Compound  Space group  Method  Theoretical VBM–CBM gap [eV]  measured
CuSi15B8P8  C2  DFT-r2SCAN  0.00  -
Ba4Co3O10  Cmce, #64  DFT-r2SCAN  0.43  -
Na2VO3  Pnma, #62  DFT-HSE06  3.63  -
MgVO2  R-3m, #166  DFT-HSE06  3.18  -
In5As3Se3  Pmm2, #25  G0W0 with spin-orbit coupling  1.01  -
HgZn4Se4S  Imm2, #44  DD-RSH-CAM with spin-orbit coupling  2.29  -
SbSe  P-3m1  DFT-HSE06  0.00  -
TlLuS2  R-3m, #166  DD-r2SCANH with spin-orbit coupling  1.96  -
Ga2GeTe  I-42d  rev-vdW-DF2  0.00  -
YCuGa2  Cmmm, #65  DFT-HSE06  0.00  -
MgZnGe  Pnma  DFT-r2SCAN  0.00  -
ZnCN2  I-42d  an optimally tuned hybrid with spin-orbit coupling  6.00  band gap 4.32 eV (indirect gap)
CaMg2Bi2  P-3m1, #164  DFT-HSE06  1.08  -
Li2HgSiSe4  I-42m, #121  r2SCANh  2.19  -
Si2Te  Pmmn, #59  DFT-HSE06  0.00  -
CdAlSbS  R3m  DFT-HSE06  1.05  -
Pd15TcSe32  P-1, #2  DFT-HSE06  0.00  -
Ba16Hf7TiO32  P4/mmm, #123  PBE0  5.05  -
Cs2LiLuCl6  Fm-3m  DFT-HSE06  6.76  -
ordered AlSb0.5P0.5  I-42d, #122  DD-r2SCANH with spin-orbit coupling  1.89  -
Rb2In7Bi  P4mm, #99  HSE06 with spin-orbit coupling  0.00  -
CoCu3Ga6  P3m1, #156  DFT-r2SCAN  0.00  -
Sr8MnHf7N16  C2/m  r2SCANh  1.20  -
Mg2Sc3CrS8  R-3m  DFT-HSE06  2.60  -